{"compound": "In3S", "space_group": "R-3m", "system": "on the lattice of In3Se", "method": "DFT-r2SCAN", "phonon-limited resistivity at 300 K [μΩ cm]": 46.1}
{"compound": "ordered Mo0.5W1.5Ta", "space_group": "No. 123", "method": "DFT-PBEsol", "phonon-limited resistivity at 300 K [μΩ cm]": 4.1}
{"compound": "Sc2MoAl3", "space_group": "No. 166", "method": "DFT-r2SCAN", "phonon-limited resistivity at 300 K [μΩ cm]": 39.8}
{"compound": "Hf4RhZn", "space_group": "No. 123", "method": "DFT-PBEsol", "phonon-limited resistivity at 300 K [μΩ cm]": 27.1}
{"compound": "Pd2B", "space_group": "C2/m", "method": "DFT-PBEsol", "phonon-limited resistivity at 300 K [μΩ cm]": 14.6}
{"compound": "ScGeS", "space_group": "No. 129", "method": "DFT-PBEsol", "phonon-limited resistivity at 300 K [μΩ cm]": 21.5}
{"compound": "SrCa2LiN", "space_group": "No. 123", "system": "at the lattice parameters of SrCa2AgN", "method": "DFT-r2SCAN", "phonon-limited resistivity at 300 K [μΩ cm]": 20.5}
{"compound": "Ta2Mo2CN", "space_group": "No. 44", "method": "DFT-r2SCAN", "phonon-limited resistivity at 300 K [μΩ cm]": 30.2}
{"compound": "YPdZn", "space_group": "No. 63", "method": "DFT-r2SCAN", "phonon-limited resistivity at 300 K [μΩ cm]": 19.2}
{"compound": "Ti3ZnB4", "space_group": "No. 47", "method": "DFT-PBEsol", "phonon-limited resistivity at 300 K [μΩ cm]": 16.4}
{"compound": "NbWMo2", "space_group": "No. 44", "method": "DFT-PBEsol", "phonon-limited resistivity at 300 K [μΩ cm]": 4.4}
{"compound": "delafossite PdCoO2", "space_group": "R-3m", "system": "+1.2% shear strain between [11-20] and [1-100]", "method": "DFT-r2SCAN", "phonon-limited resistivity at 300 K [μΩ cm]": 4.8, "experiment": "PdCoO2 (delafossite 3R, R-3m): resistivity 3.1 μΩ cm (in the basal plane, 295 K, four-wire transport on focused-ion-beam-patterned crystal)"}
{"compound": "bcc W", "system": "uniaxially strained by +1.5% along [110]", "method": "DFT-PBEsol", "phonon-limited resistivity at 300 K [μΩ cm]": 5.3, "experiment": "unstrained W (Im-3m): resistivity 5.6 μΩ cm (bulk)"}
{"compound": "PdRh2Zn", "space_group": "No. 119", "method": "DFT-r2SCAN", "phonon-limited resistivity at 300 K [μΩ cm]": 32.4}
{"compound": "SrAg2SnSi", "space_group": "I4mm", "method": "DFT-PBEsol", "phonon-limited resistivity at 300 K [μΩ cm]": 12.2}
{"compound": "La2ZnSi", "space_group": "Pmc21", "method": "DFT-r2SCAN", "remark": "doubtful", "phonon-limited resistivity at 300 K [μΩ cm]": 185.0}
{"compound": "delta-TiN", "system": "(111) biaxial strain, ε = +2.4%", "method": "DFT-r2SCAN", "phonon-limited resistivity at 300 K [μΩ cm]": 20.2, "experiment": "unstrained TiN (Fm-3m): resistivity 25 μΩ cm (bulk)"}
{"compound": "TaW2CN2", "space_group": "No. 8", "method": "DFT-PBEsol", "phonon-limited resistivity at 300 K [μΩ cm]": 19.4}
{"compound": "Hf2NiAl3", "space_group": "No. 166", "method": "DFT-PBEsol", "phonon-limited resistivity at 300 K [μΩ cm]": 35.9}
{"compound": "PdCu6Ge", "space_group": "No. 187", "method": "DFT-PBEsol", "phonon-limited resistivity at 300 K [μΩ cm]": 8.1}
{"compound": "LaRhPt", "space_group": "Imma", "method": "DFT-r2SCAN", "phonon-limited resistivity at 300 K [μΩ cm]": 40.1}
{"compound": "ZnLaPt", "space_group": "P4/nmm", "method": "DFT-PBEsol", "phonon-limited resistivity at 300 K [μΩ cm]": 28.9}
{"compound": "Mg3Rh2PtIn3", "space_group": "No. 189", "method": "DFT-r2SCAN", "phonon-limited resistivity at 300 K [μΩ cm]": 19.5}
{"compound": "YRhPtPd", "space_group": "No. 47", "system": "at the lattice parameters of ScRhPtPd", "method": "DFT-r2SCAN", "phonon-limited resistivity at 300 K [μΩ cm]": 14.5}
{"compound": "ZnGe", "space_group": "No. 12", "method": "DFT-PBEsol", "phonon-limited resistivity at 300 K [μΩ cm]": 14.6}
{"compound": "SrNiSn2Ge", "space_group": "No. 107", "method": "DFT-PBEsol", "phonon-limited resistivity at 300 K [μΩ cm]": 21.6}
{"compound": "RhAg", "space_group": "No. 164", "method": "DFT-r2SCAN", "phonon-limited resistivity at 300 K [μΩ cm]": 11.4}
{"compound": "WPd4", "space_group": "No. 87", "method": "DFT-PBEsol", "phonon-limited resistivity at 300 K [μΩ cm]": 25.1}
{"compound": "PtIrNi2Si2", "space_group": "No. 156", "method": "DFT-PBEsol", "phonon-limited resistivity at 300 K [μΩ cm]": 13.6}
{"compound": "IrPtCu2", "space_group": "No. 99", "method": "DFT-r2SCAN", "phonon-limited resistivity at 300 K [μΩ cm]": 17.4}
{"compound": "Hf4ZnGaC2", "space_group": "No. 187", "method": "DFT-PBEsol", "phonon-limited resistivity at 300 K [μΩ cm]": 40.1}
{"compound": "BaCaAuAg", "space_group": "No. 216", "method": "DFT-PBEsol", "phonon-limited resistivity at 300 K [μΩ cm]": 31.4}